Calculations on Ge3Sn3Si2 [Cm] (+1% biaxial strain in the (001) plane) with GGA-PBEsol yield an E_strained − E_unstrained of 1.510 meV/atom and a mean in-plane stress σ_∥ (positive = tensile) of 0.986 GPa.
With r²SCAN, we obtain for PtNi7 [#187] (biaxial ε_∥ = +1.2%, (0001) plane) an atomic volume of 11.4 Å³ per atom.
With HSE, we obtain for Nb8Cr [#139] a calculated bandgap of 0.00 eV.
With SevenNet-0 (machine-learned potential), we obtain for CsScCdF6 [P312] a K_0 of 26 GPa.
Calculations on ordered Zr0.5Ti0.5NiSi [#115] with RPA@r²SCAN yield a formation energy from the elements of -0.72 eV per atom.
As measured, unstrained Mg2SiO4 (Pnma) has a volume of 10.33 Å³/atom (298 K, diffraction). Calculations on Mg2SiO4 [#164] (uniaxial [1-100] strain of -2.25%) with GGA-PBEsol yield an atomic volume of 10.3 Å³ per atom.
Calculations on Mg3Au4Al [#139] with r²SCAN yield a DOS within ~0.2 eV of E_F of 0.240 states/eV per atom.
With r²SCAN, we obtain for AuGe4 [#152] (at the lattice parameters of IrGe4) a DOS within ~0.4 eV of E_F of 0.376 states/eV per atom.
Calculations on HfPd2In [P4/mmm] with HSE yield an atomic volume of 18.2 Å³ per atom.
Calculations on Pb2Cd3SeTe4 [#8] with GGA-PBEsol yield a formation energy from the elements of -0.28 eV per atom.
With HSE, we obtain for Ga4NP2As [P3m1] (P3m1 order with 10% unlike pairs) (remark: doubtful: it includes the strain energy of another functional's geometry) an energy per atom referenced to the P3m1-ordered phase with 20% unlike pairs of -1.181 meV/atom.
Calculations on SrNi2Ge2 [I4/mmm] with rVV10 yield a DOS within ~0.4 eV of E_F of 0.685 states/eV per atom.